First-principles data

* 1T-platinum(IV) selenide (#164): DFT (LDA) (remark: without LO-TO splitting) highest zone-center phonon 220 cm-1
* half-Heusler niobium iron antimonide: DFT (LDA) formation energy -0.4 eV/atom
* ScIn2N3 (#36): DFT-HSE06 calculated smallest direct gap 2.692 eV
* SiPb (#119): DFT-r2SCAN volume 24 Å³/atom
* NbAs (I41md), +1.2% biaxial strain in the (001) plane: DFT-PBEsol (remark: without LO-TO splitting) highest zone-center phonon 264 cm-1 [lab value: unstrained NbAs (body-centred tetragonal, non-centrosymmetric (C4v), I41md): highest zone-centre phonon = 275 cm⁻¹ (single crystal, 300 K, Raman spectroscopy)]
* CdSb2 (Pna21): DFT-r2SCAN volume 36 Å³/atom
* NiSnO2Cl2, freestanding sheet, uniaxial strain of -0.75% parallel to the shortest primitive vector: revPBE (remark: doubtful) work function 4.9 eV
* frankdicksonite (barium difluoride): DFT-PBE density 4.796 g/cm³ [lab value: density = 4.89 g/cm³ (printed as specific gravity)]
* NaAg4Sb2 (#166): vdW-DF-C09 (remark: doubtful: it includes the strain energy of another functional's geometry) formation energy 0.0 eV/atom
* NbWS2Se2 (#187), pressurized to 0.5 GPa: rVV10 calculated band gap 0.0 eV
* zinc-blende boron nitride: DFT (LDA) formation energy -1.6 eV/atom [lab value: formation enthalpy = -266.9 kJ/mol, or -1.383 eV/atom (powder, 298.15 K, fluorine bomb calorimetry)]
* Mn2Ni4CdGa (#166): MACE-MPA-0 (machine-learned potential) bulk modulus 137 GPa
* tetragonal SrSnO3 (I4/mcm), +3% biaxial strain in the (100) plane: SevenNet-l3i5 (machine-learned potential) volume 14 Å³/atom [lab value: unstrained SrSnO3 (Pnma): volume = 13.07 Å³/atom (diffraction)]
* Cs2CdPbI6 (#225): DFT (LDA) elastic constant C44 5.80 GPa, Poisson's ratio (Hill average) 0.333, longitudinal speed of sound in a polycrystal 2.690 km/s, transverse speed of sound in a polycrystal 1.346 km/s, elastic Debye temperature 128.7 K
* MgZnSbI (#156): SevenNet-0 (machine-learned potential) (remark: doubtful: it relaxed to a cell whose proportions differ from the given one's by over 8%; without LO-TO splitting) highest zone-center phonon 251 cm-1
* titanium disilicide (TiSi2) (#225): PET-OMat-S (machine-learned potential) (remark: doubtful: the cell is unstable against strain in DFT) elastic constant C11 35.26 GPa, elastic constant C12 128.6 GPa, elastic constant C44 3.70 GPa
* rock-salt titanium mononitride (#225), pressurized to 12 GPa: DFT-r2SCAN volume 9 Å³/atom [lab value: TiN (Fm-3m) at ambient pressure: volume = 9.51 Å³/atom (diffraction)]
* Be2YN2Cl (P-6m2), +1.6% biaxial strain in the (0001) plane: PET-OMat-S (machine-learned potential) volume 12 Å³/atom
* ZrMoTe4 (P-6m2): rev-vdW-DF2 density of states within about 0.2 eV of the Fermi level 0.346 states/eV per atom
* Ta3WMo3 (R3m): DFT-PBE (remark: doubtful: the k-mesh, or the interpolation on it, may be too coarse) density of states within about 0.2 eV of the Fermi level 0.485 states/eV per atom
* HfSi4C5 (#160), at the lattice parameters of TiSi4C5: DFT-PBE calculated smallest direct gap 1.297 eV
* In4Ga4SSe7 (#156): PBEsol+D3 electron effective mass 0.11 m_e
* AuCuSnBi (#156): PET-MAD-S 1.6 (machine-learned potential) elastic constant C44 25.93 GPa, Poisson's ratio (Hill average) 0.357, longitudinal speed of sound in a polycrystal 3.248 km/s, transverse speed of sound in a polycrystal 1.532 km/s, elastic Debye temperature 182.9 K
* ordered HgSe0.25S0.75 (#215): DFT-PBEsol (remark: doubtful) shear modulus (Hill average) 13.68 GPa, Young's modulus (Hill average) 38.05 GPa, elastic constant C11 67.08 GPa, elastic constant C12 53.55 GPa, elastic constant C44 21.85 GPa, Poisson's ratio (Hill average) 0.391